Computed values

According to MACE-MPA-0 (machine-learned potential), Ni3Ga2Sn2 (Cm) has a ΔE_f of -0.3 eV atom⁻¹.

According to DFT (r2SCAN), NaNiTaO4 (P4322) has a magnetic moment per atom of 0.3 μB/atom.

According to DFT (LDA), In4GaP5 (Cm) has a ΔE_f of -0.2 eV atom⁻¹.

At the DFT-PBE level, anticotunnite Na2S shows a structural energy difference relative to the P63/mmc form of -64.57 meV/atom.

According to DFT-PBEsol, PtPd2Cd (C2/m) has an a-axis length of 9.184 Å, a unit cell dimension b of 2.834 Å, a c-axis lattice parameter of 4.878 Å, a density of 13.84 g/cm3, a mean nearest-neighbour (NN) spacing of 2.767 Å and a lattice angle β of the conventional cell of 100.3 deg.

According to PBE0, Cs2PbSe3 (C2/m) (lattice parameters set to Cs2SnSe3 values) has a calculated min. direct gap of 2.550 eV.

According to EAM (force field), L10 PtFe has an average volume per atom of 13 Å3/atom. When it is measured, the volume is 13.70 Å³/atom (diffraction).

According to PBE+D3, cuprite Cu2O (-3% [111] uniaxial strain) has an average volume per atom of 13 Å3/atom. Measurements on unstrained Cu2O (Pn-3m) find a volume of 12.96 Å³/atom (diffraction).

According to DFT-PBEsol, a free-standing 2D crystal of WS2 (in-plane ε_xx = ε_yy = +2%) has a mean nearest-neighbour (NN) spacing of 2.413 Å, a thickness t measured between outermost atomic centres of 3.092 Å, a shortest bond length from W to its first coordination sphere of 2.413 Å and a longest W bond length in the first coordination shell of 2.413 Å.

At the revPBE level, Hf4ZnSn (C2/m) ((001) plane strained biaxially by +3%, remaining dimensions unchanged) shows a N(E) within ~0.2 eV of E_F of 0.474 states/eV per atom, a strain energy of 27.29 meV/atom and an average in-plane stress (tensile positive) of 6.356 GPa.

At the DFT (r2SCAN) level, Mn2OF5 (Pc) shows a maximum local spin moment of 3.500 μ_B.

At the DFT-PBE level, CaFeOS (Cmc21) (-1% biaxial strain in the (001) plane) shows a magnetic moment per atom of 0.0 μB/atom.